Computed values

Ni₄La₂Sb₂CN (C2/m) was studied in PBEsol, where its volume equals 16.1 Å³/atom.
Within SevenNet-0 (machine-learned potential), Al₂Ga₃P₂Sb₃ (I-4m2) is found to have a volume of 25.8 Å³/atom.
the sodium beryllium arsenide NaBe₄As₃ (P4/mmm) was studied in PET-OMAD-S (machine-learned potential), where its volume equals 16.1 Å³/atom.
Within SCAN+rVV10, the Ag-Mg-Al compound Ag₄Mg₅Al (P4/mmm) (remark: doubtful: it relaxed to a cell whose proportions differ from the given one's by over 8%) is found to have a volume of 17.8 Å³/atom.
BiZnAsO₅ (P-1) was studied in r²SCAN, where its volume equals 13.4 Å³/atom.
the Au-Cu-Sn compound Au₂CuSn₄ (C2/m) was studied in PET-OMat-S (machine-learned potential), where its volume equals 23.6 Å³/atom.
Within MACE-MPA-0 (machine-learned potential), the lanthanum palladium antimonide LaPd₆Sb (P4/mmm) is found to have a volume of 17.8 Å³/atom.
Within PET-OMAD-S (machine-learned potential), the Ca-Pd-Sn compound CaPdSn₂ (Pnma) is found to have a volume of 22.7 Å³/atom.
As measured, Ca2RuO4 (Pbca) at ambient pressure has a volume of 12.69 Å³/atom (diffraction). Ca2RuO4 (Cmce) (at 8 GPa) was studied in r²SCAN, where its volume equals 11.9 Å³/atom.
Experimentally, TiB2 (P6/mmm) has a volume of 8.55 Å³/atom (diffraction). Within PBEsol, AlB2-type titanium diboride (P6/mmm) is found to have a volume of 8.4 Å³/atom.
the bismuth iron scandium oxide Bi₂FeScO₆ (P4/mmm) was studied in PBEsol, where its volume equals 11.9 Å³/atom.
the iron cobalt platinum boride Fe₄Co₃PtB₄ (Amm2) was studied in PBEsol, where its volume equals 9.0 Å³/atom.
the barium hafnium zirconium antimonide Ba₂HfZrSb₄ (P2/m) was studied in PET-MAD-S 1.6 (machine-learned potential), where its volume equals 32.4 Å³/atom.
the Er-Ag-In compound ErAgIn (P-62m) was studied in PBEsol, where its volume equals 23.1 Å³/atom.
Within PBEsol, the strontium nickel iodide Sr₂NiI (P2₁/m) is found to have a volume of 31.7 Å³/atom.
Within PET-OMat-S (machine-learned potential), the cobalt platinum palladium silicide CoPtPdSi₃ (P4mm) is found to have a volume of 13.2 Å³/atom.
Within MACE-MPA-0 (machine-learned potential), NbTaZnPb₃O₉ (P3m1) is found to have a volume of 14.1 Å³/atom.
the cesium nickel oxide CsNiO₂ (Cmcm) (↑↓↑↓ spin stacking of (110) planes) was studied in r²SCAN, where its volume equals 21.8 Å³/atom.
Within PBEsol, the Co-Pt-Ni-Ga compound CoPtNiGa (P4/nmm) is found to have a volume of 12.3 Å³/atom.
Within PBEsol, CoCu5Ni2 (I4/mmm) is found to have a volume of 10.9 Å³/atom.
the titanium nitride Ti₈N (P4₂/mnm) was studied in r²SCAN, where its volume equals 15.8 Å³/atom.
Within PET-OMat-S (machine-learned potential), the Pd-Co-Pt compound PdCoPt₂ (P4/mmm) is found to have a volume of 14.5 Å³/atom.
When unstrained Ag (Fm-3m) is measured, the volume is 17.05 Å³/atom (293 K, diffraction). 3C-metallic silver ((111) biaxial strain, ε = -1.5%) was studied in r²SCAN (remark: doubtful: the k-mesh, or the interpolation on it, may be too coarse), where its volume equals 17.0 Å³/atom.
Hf5TaAg2 (P-4m2) (-1.2% uniaxial strain along [001]) was studied in HSE06, where its volume equals 20.1 Å³/atom.